Q: What does WC give for Cs2SeF2Cl4 (I4/mmm) (remark: without LO-TO splitting)?
A: The top zone-centre optical mode is 450 cm⁻¹.

Q: What does r2SCAN give for KLi2As (Pmmn)?
A: The ΔHf is -0.73 eV atom⁻¹.

Task: estimate the HSE06 result for RbLaS2 (P-3m1).
Answer: calculated direct band gap 3.881 eV

In experiments on CsAuSe (Cmcm), the volume is 35.34 Å³/atom (diffraction).
Q: What does MACE-MPA-0 (machine-learned potential) give for CsAuSe (Cmcm)?
A: The average volume per atom is 38.8 Å³ per atom.

Q: What does LDA give for In3GaTeS3 (Pm) (remark: doubtful: it relaxed to a cell whose proportions differ from the given one's by over 8%)?
A: The calculated bandgap energy is 0.55 eV.

Q: What does WC give for AuSbS (Pmn21)?
A: The density of states N(E) averaged over approximately EF ± 0.2 eV is 0.220 states/eV per atom.

Q: What does r2SCAN+D3(BJ)-ATM give for In6NP2As3 (P3m1) (-1% biaxial strain parallel to (0001))?
A: The strain energy is 2.139 meV per atom and the average in-plane stress (tensile positive) is -1.389 GPa.

Task: estimate the r2SCAN+D3(BJ) result for TiGeO4 (I-4m2) (-3.6% biaxial strain in (110), no Poisson relaxation).
Answer: average electronic part of the relative permittivity 4.755 and mean long-wavelength refractive index 2.181

Task: estimate the r2SCAN result for IrNi (Pmmn) (cell parameters taken from IrRh).
Answer: total EPC strength λ 0.375 and electron mean free path at room temperature 3.915 nm

Q: What does rVV10 give for ordered InTe0.5Se0.25S0.25 (R3m)?
A: The average volume per atom is 32.8 Å³ per atom.

Task: estimate the vdW-DF-cx result for InSb3Se2Te4 (R3m) (remark: doubtful: the gap is so narrow that the bands may be crossed or inverted).
Answer: calculated direct band gap 0.200 eV

Task: estimate the LDA result for InSnP (F-43m).
Answer: ΔHf 0.36 eV atom⁻¹

Task: estimate the vdW-DF3-opt2 result for In2Al3P5 (I-4m2).
Answer: ΔHf -0.45 eV atom⁻¹

Task: estimate the BEEF-vdW result for Zn4S2SeTe (P3m1) (remark: doubtful: the gap is so narrow that the bands may be inverted).
Answer: directionally averaged hole effective mass (harmonic mean) 0.244 mₑ

Experimentally, unstrained SiC (3C, F-43m) has a smallest direct gap of 5.8 eV (X5v-X1c critical point transition, assigned with band calculation, reflectivity).
Task: estimate the ωB97X result for 4H-SiC (uniaxially strained by +2.4% along [11-20], zero transverse strain).
Answer: calculated direct band gap 9.525 eV

Q: What does r2SCAN give for ordered BaS0.25Se0.75 (P4/mmm) (cell parameters taken from Sr4SSe3)?
A: The ⟨dNN⟩ is 3.088 Å and the average of the 6 shortest interatomic distances from the Ba site is 3.109 Å.

Task: estimate the TASK result for SnPb4Se2Te3 (R3m) (remark: doubtful).
Answer: electron effective mass m* 0.21 mₑ

Task: estimate the rVV10 result for Li3PO4 (P-3m1).
Answer: electron effective mass m* 0.63 mₑ

Q: What does r2SCAN+D3(BJ) give for K4SeSO6 (P3m1) (-3% biaxial strain in (0001), no Poisson relaxation) (remark: without LO-TO splitting)?
A: The top zone-centre optical mode is 991 cm⁻¹.

Task: estimate the LDA result for B2CSe (I-42d).
Answer: calculated bandgap energy 0.58 eV

Task: estimate the HSE06 result for RuPt5 (Cmmm).
Answer: minimum optical phonon frequency ω_min at the Γ point (imaginary modes negative) 95.06 cm⁻¹

Q: What does mBJ give for ScAuS2 (R3m)?
A: The directionally averaged hole effective mass (harmonic mean) is 0.607 mₑ.

Q: What does PBEsol give for Sr6AlFeO2 (Fm-3m) (under uniaxial strain of -1% in the [111] direction)?
A: The cell length a is 10.14 Å, the D_calc is 4.086 g/cm3, the ⟨dNN⟩ is 2.741 Å, the shortest Sr nearest-neighbour distance is 2.533 Å, the longest Sr bond length in the first coordination shell is 2.535 Å and the average transverse strain is 0.197 %.

Task: estimate the HSE06 result for Pb6S2TeSe3 (Amm2).
Answer: D_calc 7.819 g/cm3, ⟨dNN⟩ 2.941 Å, cell length a 6.179 Å, unit cell dimension b 6.180 Å, lattice parameter c 18.60 Å and Se–neighbour distance averaged over the 6 closest atoms 3.107 Å